Simulation summary

SCAN run on RbTaP2O8 (C2/m), uniaxial strain ∥ [001]: +1.5% finished: E(ε) − E(0) = 0.231 meV per atom, σ (uniaxial, tension positive) = 0.638 GPa
DFT (PBEsol) run on Co2AlGe (Fm-3m) finished: formation energy from the elements = -0.41 eV atom⁻¹
HSE06 hybrid DFT run on Al4GeO4 (Cmc21) finished: calculated direct band gap = 3.545 eV, median photon energy of the optical transitions = 7.146 eV
DFT (PBEsol) run on Fe7Ni (Pmmm), +2% biaxial strain in the (100) plane, other dimensions held finished: average distance from each atom to its closest neighbor = 2.451 angstrom, minimum first-shell distance around Ni = 2.456 angstrom, longest Ni–neighbour distance in the first coordination sphere = 2.469 angstrom
DFT (PBEsol) run on Co2Cu3 (R-3m) finished: volume per atom = 10.9 Å3/atom
r2SCAN+D3(BJ) run on tetragonal CHN, pressurized to 2 GPa finished: volume per atom = 10.7 Å3/atom
r2SCAN meta-GGA run on Sc5Pb4 (C2/m) finished: volume per atom = 24.3 Å3/atom
SCAN+rVV10 run on TiZr2SSe5 (P3m1), lattice fixed to that of TiPt2SSe5 finished: average DOS within approximately ±0.2 eV of the Fermi level = 0.147 states/eV per atom
DFT (PBEsol) run on Pb4V3O10 (I4/mmm) (remark: doubtful) finished: formation energy from the elements = -1.87 eV atom⁻¹
TASK run on Ir2Rh4Al3Sn3 (Pmmm) finished: average DOS within approximately ±0.4 eV of the Fermi level = 0.355 states/eV per atom
BLYP run on LiHfIrSn (F-43m) finished: lowest optical phonon frequency at Γ (imaginary shown as negative) = 126.8 cm-1
DFT (PBEsol) run on PbSn2S3 (P-3m1), ε = -2.25% along [1-100], all other strain components zero finished: E(ε) − E(0) = 4.405 meV per atom, σ (uniaxial, tension positive) = -2.427 GPa
WC run on InRuNi2C (P4/mmm) finished: calculated energy gap = 0.00 eV
mBEEF run on WMo6 (C2/m) finished: calculated energy gap = 0.00 eV
r2SCAN meta-GGA run on Mo3Pt5 (P4/mmm) finished: volume per atom = 15.2 Å3/atom
DFT (PBEsol) run on CaLaGeSn (Amm2) (remark: without LO-TO splitting) finished: ω_max(Γ) = 188 cm-1
HSE06+D3(BJ) run on C4H12F2CuN20 (P4nc) finished: formation energy from the elements = -0.13 eV atom⁻¹
HSE06 hybrid DFT run on H2TaNbO6 (R3) finished: formation energy from the elements = -1.96 eV atom⁻¹
r2SCAN+SOC run on MgLa2Zn3 (P4/mmm) finished: volume per atom = 23.2 Å3/atom
PET-OMat-S (machine-learned potential) run on ThPb (P4/mmm) finished: volume per atom = 30.3 Å3/atom; vs lab value: ThPb (I41/amd): volume = 29.15 Å³/atom (diffraction)
r2SCAN meta-GGA run on Zn4P6N12O (I-43m) finished: unit cell dimension a = 8.016 angstrom, mass per unit volume = 4.071 g/cm³, average distance from each atom to its closest neighbor = 1.716 angstrom; vs lab value: a = 8.242 Å
SevenNet-0+D3(BJ) (machine-learned potential) run on ZrSi3S8 (P2/m) finished: volume per atom = 19.6 Å3/atom
PET-OMat-S (machine-learned potential) run on Ta5WCo4 (P4/mmm) finished: formation energy from the elements = -0.11 eV atom⁻¹
r2SCAN meta-GGA run on InPS2 (R-3m) finished: volume per atom = 22.7 Å3/atom
HSE06 hybrid DFT run on Sc4PbAsTe2 (P2/m) finished: θD^el = 305.1 K
MGGAC run on Fe6C3N2 (R-3m), pressurized to 6 GPa finished: average DOS within approximately ±0.4 eV of the Fermi level = 0.738 states/eV per atom
vdW-DF run on B5P2AsSb2 (Imm2) finished: me* = 0.41 m_e
HSE06 hybrid DFT run on K2NiF4-type dicalcium germanate, +1.5% biaxial strain in (001), no Poisson relaxation finished: calculated energy gap = 4.79 eV
PBEsol+D4 run on C3H3BrO2 (Cmc21), pressurized to 4 GPa finished: hole conductivity effective mass (directional harmonic mean) = 2.371 m_e
r2SCAN meta-GGA run on Cd4Se2STe (P1), 60% unlike-species pairs, P1 ordering finished: volume per atom = 29.5 Å3/atom
DFT-LDA run on Fe3Ir (P4/mmm), +3.6% biaxial strain in the (001) plane, other dimensions held finished: net spin moment = 2.20 μ_B/atom
r2SCAN+rVV10 run on C16H11BrO (P21/c), pressurized to 1 GPa finished: volume per atom = 9.5 Å3/atom; vs lab value: C16H11BrO (P21/c) at ambient pressure: volume = 10.64 Å³/atom (153 K, diffraction)